We ran GFN1-xTB (tight binding) on tetragonal PbSe2 in I4/mcm, #140 and found that its lowest Γ-point phonon frequency excluding acoustic modes (imaginary reported as negative) is 34.77 cm^-1.

When orthorhombic YRuCu in Imma, #74 (ε_biax = -2% in the (001) plane) is calculated with PET-OMat-S (machine-learned potential) (remark: without LO-TO splitting), the highest Γ-point phonon frequency is 258 cm^-1.

When orthorhombic Cs2SnBrCl3I2 in Fmm2, #42 is calculated with PBEsol, the heat of formation is -1.40 eV/atom.

In experiments on ZnHOF (Pna21), the optical gap is 3.25 eV (298 K, indirect transition assumed, UV-Vis Tauc plot). When orthorhombic ZnHOF in Pmn21, #31 is calculated with evGW0@r²SCAN, the theoretical band-gap energy is 6.15 eV.

When tetragonal SrLu2S2H4 in I4/mmm, #139 (+0.5% axial strain in the [100] direction) is calculated with r²SCAN+D3(BJ), the average volume per atom is 14.4 Å³ per atom.

We ran r²SCAN on Ge5SSe2Te2 in I4mm and found that its heat of formation is -0.06 eV/atom.

We ran r²SCAN on rhombohedral MgCd2Hg2Te5 in R3m, #160 (ε_biax = +1% in the (0001) plane) and found that its theoretical band-gap energy is 0.40 eV.

When tetragonal Ga2SSe2 in I41md, #109 is calculated with LDA, the theoretical band-gap energy is 1.72 eV.

We ran PET-OMat-S+D3(BJ) (machine-learned potential) on orthorhombic CuGaSeTe in I212121, #24 (ε_biax = +0.8% in the (100) plane) (remark: without LO-TO splitting) and found that its highest Γ-point phonon frequency is 222 cm^-1.

We ran PET-OMAD-S+D3(BJ) (machine-learned potential) on rhombohedral KNbO3 (+0.5% axial strain in the [1-100] direction) (remark: doubtful: the cells may differ in a second way, such as a distortion that only some of them made, so their differences needn't come from the stated change) and found that its total energy per atom referenced to zero strain is -0.266 meV/atom and its applied uniaxial stress (σ > 0 for tension) is 0.274 GPa.

When CuAgGa4As2Te4 in C222 is calculated with r²SCAN (remark: doubtful: the gap is so narrow that the bands may be inverted), the harmonic mean of the directional hole effective masses is 0.082 mₑ.

When rhombohedral Ga5N2As2Sb in R3m, #160 is calculated with PET-OMAD-S (machine-learned potential), the polycrystalline shear modulus in the Voigt-Reuss-Hill approximation is 28.16 GPa, the VRH-averaged elastic modulus E is 75.46 GPa, the elastic stiffness c11 is 107.1 GPa, the elastic stiffness c12 is 63.51 GPa, the elastic stiffness c13 is 52.24 GPa and the elastic stiffness c33 is 162.6 GPa.

We ran r²SCAN+rVV10+SOC on rhombohedral BeHgMg2S4 in R3m, #160 and found that its CBM effective mass is 0.26 mₑ.

When monoclinic SrCaPbSnO6 in Pc, #7 is calculated with GAM (remark: doubtful), the harmonic mean of the directional hole effective masses is 3.886 mₑ.

When orthorhombic Ag10PtAu in Fmmm, #69 is calculated with PBEsol, the polycrystalline longitudinal sound velocity is 3.900 km/s, the isotropic aggregate VS is 1.791 km/s and the θD from elastic constants is 236.1 K.

When unstrained PbNb2O6 (phase not stated) is measured, the density is 6.6 g/cm³ (298 K). We ran HSE06 on monoclinic PbNb2O6 in C2/m, #12 (ε_biax = +1.5% in the (001) plane) and found that its lattice parameter a is 10.16 angstrom, its lattice parameter b is 3.912 angstrom, its lattice parameter c is 7.551 angstrom, its density is 5.974 g cm⁻³, its ⟨dNN⟩ is 1.939 angstrom and its shortest bond length from Pb to its first coordination sphere is 2.535 angstrom.

When TiMoC in Pmn21 is calculated with WC (remark: doubtful: it includes the strain energy of another functional's geometry), the heat of formation is -0.58 eV/atom.

We ran r²SCAN on orthorhombic Sc2AlN3 in Immm, #71 (remark: without LO-TO splitting) and found that its highest Γ-point phonon frequency is 639 cm^-1.

When monoclinic RbAlTe2 in C2/c, #15 (at the lattice parameters of CsAlTe2) is calculated with r²SCAN, the lowest Γ-point phonon frequency excluding acoustic modes (imaginary reported as negative) is 15.12 cm^-1, the average electronic part of the relative permittivity is 4.147 and the zero-frequency electronic refractive index (directional average) is 2.036.

We ran r²SCAN+D3(BJ) on V2MoTe6 in C2/m (-0.75% uniaxial strain along [010]) (remark: without LO-TO splitting) and found that its highest Γ-point phonon frequency is 324 cm^-1.

We ran PBEsol on monoclinic InWN3 in P21/m, #11 and found that its harmonic mean of the directional hole effective masses is 1.860 mₑ, its polycrystalline shear modulus in the Voigt-Reuss-Hill approximation is 38.29 GPa, its VRH-averaged elastic modulus E is 101.0 GPa, its νH is 0.319 and its polycrystalline longitudinal sound velocity is 4.405 km/s.

When monoclinic NiAl3 in C2/m, #12 (+1% axial strain in the [100] direction) is calculated with r²SCAN, the electronic density of states near the Fermi level (within about 0.2 eV) is 0.452 states/eV per atom, the mean Fermi velocity ⟨vF⟩ is 6.809 10⁵ m/s, the total energy per atom referenced to zero strain is 0.189 meV/atom and the applied uniaxial stress (σ > 0 for tension) is 0.608 GPa.

Experimentally, unstrained InS (Pnnm) has a volume of 23.29 Å³/atom (diffraction). We ran vdW-DF2 on orthorhombic InS in Pnnm, #58 (ε_biax = +1% in the (001) plane) and found that its average volume per atom is 28.7 Å³ per atom.

We ran r²SCAN on monoclinic CdMg2Zn2STe4 in Cm, #8 and found that its average volume per atom is 29.7 Å³ per atom.

We ran PBEsol on triclinic Ba4Ca4GaSn3 in P1, #1 and found that its average volume per atom is 36.4 Å³ per atom.

When Au3AgZn4 in R-3m (at 10 GPa) is calculated with PBEsol+D3(BJ), the electronic density of states near the Fermi level (within about 0.2 eV) is 0.231 states/eV per atom.

We ran RPA@r²SCAN on GaH3 in Immm and found that its heat of formation is 0.37 eV/atom.

When Bi12SnO20 in I23 (-3.6% uniaxial strain along [111], other dimensions held) is calculated with r²SCAN, the lowest Γ-point phonon frequency excluding acoustic modes (imaginary reported as negative) is 48.37 cm^-1.

We ran r²SCAN on cubic NiGaP in F-43m, #216 and found that its average volume per atom is 13.9 Å³ per atom.

When MoCrN in P4/nmm is calculated with LDA, the average volume per atom is 10.2 Å³ per atom.

We ran HSE06 on hexagonal InPd in P63/mmc, #194 and found that its lowest Γ-point phonon frequency excluding acoustic modes (imaginary reported as negative) is 119.6 cm^-1.

When FeC2N2S2 in C2/m (-1.5% uniaxial strain along [100]) is calculated with rVV10 (remark: not the ground state; without LO-TO splitting), the highest Γ-point phonon frequency is 2052 cm^-1.